crystal & symmetry & system & functional & result & experimental value \\
\hline
Cs2MnPF & P4/nmm, tetragonal & - & r2SCAN & density 4.46 g/cm³; energy above competing phases 10 meV/atom; cohesive energy 3.30 eV/atom & - \\
Li4MnNH3 & Pmmn & - & r²SCAN+rVV10 & formation energy -0.48 eV/atom & - \\
Sr2InTaO6 & I4/m & - & DD-RSH-CAM with spin-orbit coupling & theoretical excess of the least direct gap over the band gap by DD-RSH-CAM 0.00 eV & - \\
HfVAl & Cmcm, orthorhombic & - & PBE & volume 17.1 Å³/atom & - \\
Bi4Si3O12 & I-43m, cubic & - & r2SCAN & formation energy -2.02 eV/atom & - \\
L10 NiPd & - & - & PBE & magnetic moment 0.54 μB/atom & - \\
LaAcCl6 & P-6, hexagonal & - & G0W0 with the Bethe-Salpeter equation (from r²SCAN) & theoretical optical gap by G0W0 and the Bethe-Salpeter equation 6.96 eV; energy of the lowest direct exciton by G0W0 and the Bethe-Salpeter equation 6.96 eV; theoretical binding energy of the exciton that the optical gap counts 0.86 eV & - \\
KZn4Sb3 & P4/mmm, tetragonal & - & HSE06 & theoretical band gap 0.00 eV & - \\
Cu2MnFeS4 & I-42m, tetragonal & - & r2SCAN & formation energy -0.51 eV/atom & - \\
Na2ZrSe3 & P6_3/mcm, hexagonal & - & PBE & density 4.13 g/cm³; energy above competing phases 37 meV/atom; cohesive energy 3.98 eV/atom & - \\
Ti2Cd4O & P-3m1 & - & r2SCAN & density 7.66 g/cm³; energy above competing phases 48 meV/atom; cohesive energy 3.16 eV/atom; states at Fermi level 0.45 per eV per atom & - \\
Cr2TiO6 & P21 & - & r²SCAN+rVV10 & density 4.65 g/cm³; energy above competing phases 95 meV/atom; cohesive energy 5.81 eV/atom; states at Fermi level 0.20 per eV per atom & - \\
RbHSO4 & P1, triclinic & - & HSE06 & theoretical band gap 7.33 eV & - \\
Lu3AlO6 & Cmc2_1, orthorhombic & - & r2SCAN & formation energy -3.71 eV/atom & - \\
Sr2Ca3N10 & I4/mmm, tetragonal & - & r2SCAN & density 3.51 g/cm³; energy above competing phases 26 meV/atom; cohesive energy 4.44 eV/atom; states at Fermi level 0.43 per eV per atom & - \\
LiFeP & P4/nmm & no spin & r2SCAN & density 3.95 g/cm³; cohesive energy 3.75 eV/atom; states at Fermi level 0.45 per eV per atom & - \\
TlTe & R3m & - & vdW-DF-cx & volume 36.4 Å³/atom & TlTe (I4/mcm): volume = 32.37 Å³/atom (diffraction) \\
YNi2P2 & I4/mmm, tetragonal & - & r2SCAN & bulk modulus 156 GPa & - \\
NaBa2ScO2(O2)2 & C2, monoclinic & - & r2SCAN & formation energy -2.38 eV/atom & - \\
Sr2PtCu3 & P6/mmm, hexagonal & - & r2SCAN & magnetic moment 0.00 μB/atom & - \\
Rb2AlF5 & P4/mmm, tetragonal & - & r²SCAN+rVV10 & formation energy -3.55 eV/atom & - \\
BaCuCrS3 & Cmcm, orthorhombic & - & r2SCAN & shear modulus 40 GPa; Young's modulus 100 GPa & - \\
YAu3 & Pm-3m & - & PBE & density 13.66 g/cm³; energy above competing phases 170 meV/atom; cohesive energy 3.89 eV/atom; states at Fermi level 0.50 per eV per atom & - \\
Rb2NiBr6 & P2/m, monoclinic & - & HSE06 & theoretical least direct gap 2.79 eV & - \\